DFT results

When monoclinic Na3LiC2O6 in Cm is calculated with MACE-MPA-0 (machine-learned potential), the average volume per atom is 12 Å3/atom.
We ran SevenNet-0 (machine-learned potential) on NbC in Immm and found that its average volume per atom is 11 Å3/atom. Experimentally, NbC (Fm-3m) has a volume of 11.16 Å³/atom (diffraction).
When rock-salt SrTe in Fm-3m is calculated with PBEsol, the average volume per atom is 36 Å3/atom.
We ran PET-MAD-S 1.6 (machine-learned potential) on fluorite-type PtAl2 in Fm-3m and found that its average volume per atom is 17 Å3/atom. Experiment gives it a volume of 17.20 Å³/atom (diffraction).
We ran PBE on orthorhombic Ag3Cl2Br in Immm and found that its average volume per atom is 23 Å3/atom.
We ran PBEsol on triclinic BPS3O in P1 and found that its average volume per atom is 17 Å3/atom.
When HfZrNbN3 in Fmm2 is calculated with revPBE, the average volume per atom is 12 Å3/atom.
When tetragonal Cs2SnCl6 in I4/mmm is calculated with r2SCAN+rVV10, the average volume per atom is 30 Å3/atom. Experiment gives Cs2SnCl6 (Fm-3m) a volume of 30.77 Å³/atom (diffraction).